Q: What does PET-OMat-S (machine-learned potential) give for ordered CdS₀.₅Se₀.₅ [P4̄m2] ((001) plane strained biaxially by +3%) (remark: without LO-TO splitting)?
A: The highest zone-center phonon frequency is 226 cm⁻¹.

Task: estimate the LDA result for La2TiCoO6 [Fm-3m].
Answer: net magnetic moment 0.10 μB per atom

Task: estimate the PBEsol result for CoNi₂Pt [P2/m].
Answer: density of states within about 0.2 eV of the Fermi level 1.296 states/eV per atom, mean Fermi velocity 2.691 10⁵ m/s, spin polarisation near the Fermi level -70.82 % and largest spin moment on one atom 1.830 μB

Q: What does PBEsol+U give for ordered Hf₀.₂₅Zr₀.₅Ti₀.₂₅Se₂ [I4̄2m] (remark: without LO-TO splitting)?
A: The highest zone-center phonon frequency is 279 cm⁻¹.

Task: estimate the r2SCAN result for MgIr2Ge [Fm-3m].
Answer: density 14.16 g/cm³, mean distance to the nearest neighbour 2.637 Å, lattice constant a 6.089 Å and mean distance from the Ge site to its 8 nearest neighbours 2.637 Å

Q: What does PBE+D3(BJ) give for 1T-PtSe2 [P-3m1]?
A: The volume is 19.8 Å³ per atom.
As measured, PtSe2 (P-3m1) has a volume of 20.18 Å³/atom (diffraction).

Q: What does r2SCAN give for InAlO₃ [I4/mcm] (remark: doubtful: it includes the strain energy of another functional's geometry)?
A: The formation energy is -2.43 eV per atom.

Task: estimate the PET-OMat-S (machine-learned potential) result for 2H-Si₀.₅Ge₀.₅ ((101̄0) plane strained biaxially by +1.6%).
Answer: energy relative to the unstrained cell 5.526 meV/atom and mean in-plane stress, positive in tension 2.504 GPa

Task: estimate the HSE06@PBE result for Sr2HfSnO6 [P4/mmm] (at 4 GPa).
Answer: theoretical band gap 4.41 eV

Q: What does LDA give for LaAgO₂ [R3̄m] (uniaxial [0001] strain of -2%) (remark: without LO-TO splitting)?
A: The highest zone-center phonon frequency is 620 cm⁻¹.

Task: estimate the PBE result for Ru₃SnC [Pm3̄m].
Answer: density of states within about 0.2 eV of the Fermi level 0.306 states/eV per atom

Q: What does GFN1-xTB (tight binding) give for ordered AlP₀.₅As₀.₅ [P3m1] (uniaxial [0001] strain of -0.8%)?
A: The energy relative to the unstrained cell is 0.524 meV/atom and the uniaxial stress, positive in tension is -0.986 GPa.

Q: What does r2SCAN give for Al₃As₂Sb [I4̄m2] (cell parameters taken from Ga₃As₂Sb)?
A: The theoretical band gap is 1.47 eV.

Q: What does TPSS give for GaAlNAs [Pmc2₁]?
A: The density of states within about 0.4 eV of the Fermi level is 0.065 states/eV per atom.

Q: What does PBE give for ordered Hf₀.₇₅Zr₀.₂₅S₂ [C2/m] (+1.6% strain along [001], no Poisson relaxation)?
A: The theoretical band gap is 0.82 eV.

Q: What does PBEsol give for rhombohedral BaTiO3 [R3m] (+4.5% biaxial strain in the (0001) plane, other dimensions held)?
A: The energy relative to the unstrained cell is 44.61 meV/atom and the mean in-plane stress, positive in tension is 11.10 GPa.